According to DFT-r2SCAN, Y8Si (space group C2/m, #12) has a magnetization M of 0.02 Bohr magnetons per atom.
According to DFT-HSE06, NaCa2YFe2Nb2O12 (space group Cc, #9) has a mean AM spin splitting at the HSE06 level of 0.053 eV.
According to r2SCAN+U, the (201) face of ZnMnGeO4 (space group Pnma, #62) has a surface energy σ of 0.89 J/m2.
At the DFT-r2SCAN level, SrAuGaSe3 (space group C2/m, #12) shows a calculated E_g of 1.88 eV.
According to DFT-r2SCAN, KNaTi2Te4 (space group P-3m1, #164) has a mean atomic volume of 28.8 Å^3/atom.
According to DFT-r2SCAN, SrAl2ZrO6 (space group C2/c) has an E_f of -3.46 eV/atom.
At the DFT-r2SCAN level, VO2 (space group C2/c, #15) shows a calculated density of 3.88 g/cm3, an E_hull (compound itself excluded from the hull) of 37 meV per atom and an E_coh per atom of 6.05 eV/atom. Experimentally, VO2 (P21/c) has a cohesive energy of 5.96 eV per atom (heats of formation). Experimentally, VO2 (monoclinic, P21/c) has a density of 4.65 g/cm³ (X-ray density).
According to DFT-r2SCAN, Nb2Mn3Al (space group P63/mmc, #194) has a rigidity modulus of 104 GPa and an elastic modulus (E) of 239 GPa.
At the DFT-r2SCAN level, Sr2Sc2Te5 (space group Immm, #71) shows an E_f of -1.66 eV/atom.
According to DFT-r2SCAN, the (11-20) face of La15Ge9O (space group P63mc, #186) has a surface energy σ of 0.92 J/m2.
According to DFT-r2SCAN, spinel CdCr2S4 has a site magnetic moment (max.) of 2.81 μB, a saturation magnetisation μ_0M_s of 0.51 T and a magnetic energy difference ΔE = E_other − E_FM (lowest-energy other order) of 13 meV per magnetic atom. Experiment gives it an ordered moment of 3 μB (normal cubic spinel, single crystal, for Cr, 2 K, SQUID magnetometry) and a saturation moment per atom of 0.793 μB (spinel, single crystal, 4.2 K, vapor transport grown).
At the DFT-r2SCAN level, Fe2CN (space group P-42m, #111) shows an E_f of 0.65 eV/atom.